First-principles data

| Compound | Space group | Case | Theory | Remark | Result | experiment |
|---|---|---|---|---|---|---|
| Co4GeSi3 | R3 | under biaxial strain of +3% in the (10-10) plane | DFT (PBEsol) | - | cell volume per atom 11.3 Å3/atom | - |
| Ge2SSe3 | P3m1 | - | PBE+D3(BJ) | - | softest optical mode frequency at q = 0 (negative if unstable) 27.04 1/cm | - |
| Al2AsSb | P3m1 | under uniaxial strain of +4.5% in the [1-100] direction | PET-OMat-S (machine-learned potential) | - | softest optical mode frequency at q = 0 (negative if unstable) 56.42 1/cm | - |
| Cd6S3Se2Te | P4/mmm | - | DFT (PBE) | - | cell volume per atom 23.2 Å3/atom | - |
| MoSeTe | R3m | [1-100]–[11-20] shear strain: +4.5% | PBE+D3(BJ) | without LO-TO splitting | ω_max(Γ) 316 1/cm | - |
| TiSi2 | Immm | - | DFT-LDA | doubtful: it includes the strain energy of another functional's geometry | energy per atom referenced to the Fddd structure 175.2 meV per atom | - |
| K2ClBr | R-3m | -0.5% biaxial strain in the (0001) plane | DFT (PBEsol) | without LO-TO splitting | ω_max(Γ) 150 1/cm | - |
| SnTe2 | Pa-3 | - | DFT (PBEsol) | - | electronic density of states near the Fermi level (within about 0.4 eV) 0.489 states/eV per atom | - |
| BiO3Sc | R3m | - | MACE-MPA-0 (machine-learned potential) | - | cell volume per atom 15.3 Å3/atom | BiO3Sc (C2): volume 13.73 Å³/atom (diffraction) |
| SiGeAs2O | P21 | - | SevenNet-l3i5 (machine-learned potential) | doubtful: it relaxed to a cell whose proportions differ from the given one's by over 8%; without LO-TO splitting | ω_max(Γ) 799 1/cm | - |
| AlO6Sc2Y | P-6m2 | pressure: 16 GPa | r2SCAN meta-GGA | - | electron band mass 0.58 m₀ | - |
| MgZn3O4 | P-4m2 | - | DFT (PBEsol) | - | cell volume per atom 11.8 Å3/atom | - |
| wurtzite GeSi | - | - | DFT-LDA | - | modulus of rigidity (Hill average) 62.15 GPa; Hill-averaged Young's modulus 150.2 GPa; energy per atom referenced to the Imm2 structure 22.37 meV per atom; Poisson's ratio (Voigt–Reuss–Hill average) 0.209; empirically estimated Vickers hardness 9.385 GPa | - |
| CuAu-I ordered GaInAs2 | P-4m2 | +1% biaxial strain in the (001) plane | PET-OMat-S (machine-learned potential) | - | softest optical mode frequency at q = 0 (negative if unstable) 53.89 1/cm | - |
| YGa5N6 | P3m1 | - | PET-MAD-S 1.6 (machine-learned potential) | without LO-TO splitting | ω_max(Γ) 767 1/cm | - |
| As4CMoW4 | P3m1 | under biaxial strain of -1.5% in the (11-20) plane | r2SCAN meta-GGA | - | out-of-plane strain ε⊥ for the (11-20) orientation 1.361 % | - |
| As2Ga5Sb3 | R3m | +2% (0001) biaxial strain, out-of-plane dimension fixed | DFT (PBEsol) | - | average nearest-neighbor distance ⟨dNN⟩ 2.567 Å; shortest Sb–neighbor distance in the first coordination shell 2.639 Å; d_max from Sb to its first coordination shell 2.675 Å | - |
| CdMg2SeTe2 | P3m1 | - | PET-MAD-S 1.6 (machine-learned potential) | - | bulk modulus B0 40 GPa | - |
| HfN3VZr | P3m1 | [11-20]–[0001] shear strain: +6.75% | DFT (PBEsol) | doubtful | electronic density of states near the Fermi level (within about 0.2 eV) 0.510 states/eV per atom | - |
| GeIn6N8Zn | P3m1 | - | SevenNet-0 (machine-learned potential) | - | cell volume per atom 15.0 Å3/atom | - |
| Ga2InN3 | I-4m2 | under biaxial strain of -1% in the (001) plane | HSE06@PBE | - | computed band-gap energy 1.81 eV | - |
| Cl3Cs2I3Ni2 | Cm | FM | vdW-DF | - | maximum local spin moment 1.385 μB | - |
| Mg3O4Zn | C2/c | - | HSE06 hybrid DFT | doubtful: it includes the strain energy of another functional's geometry | energy relative to the C2/m ordering with 42% unlike pairs 0.003 meV per atom | - |
| Fe3Ni4Pd3Pt2 | P2/m | - | DFT (PBEsol) | - | cell parameter a 5.263 Å; b 3.661 Å; unit-cell edge length c 8.294 Å; crystal density 12.13 g/cm³; average nearest-neighbor distance ⟨dNN⟩ 2.556 Å; ∠(a, c) of the conventional cell 107.8 ° | - |
| GeSb2Te4 | - | 2D sheet | rev-vdW-DF2 | doubtful | electron affinity χ 4.39 eV | - |
| Hg2AsI | R3m | - | r²SCAN+D3(BJ) | - | electronic density of states near the Fermi level (within about 0.2 eV) 0.064 states/eV per atom | - |
| Al6As5Sb | Cm | - | PET-OMat-S (machine-learned potential) | - | Debye temperature ΘD from the average sound velocity 362.5 K | - |
| AlAs5Ga2In2 | R3m | - | DFT (PBE) | - | cell volume per atom 26.0 Å3/atom | - |
| GaO3Sc | Pm-3m | - | revPBE | without LO-TO splitting | ω_max(Γ) 586 1/cm | - |
| Mo2SSe7W2 | P3m1 | under biaxial strain of -0.8% in the (0001) plane | PBE+D3(BJ) | - | computed Eg^dir 0.911 eV | - |
| GeIn2O7Si | Cm | under biaxial strain of -1.6% in the (100) plane | DFT (PBEsol) | - | cell volume per atom 12.3 Å3/atom | - |
| Ge8SSe7 | Pm | - | DFT-LDA | - | hole effective mass mh* harmonically averaged over directions 0.329 m₀ | - |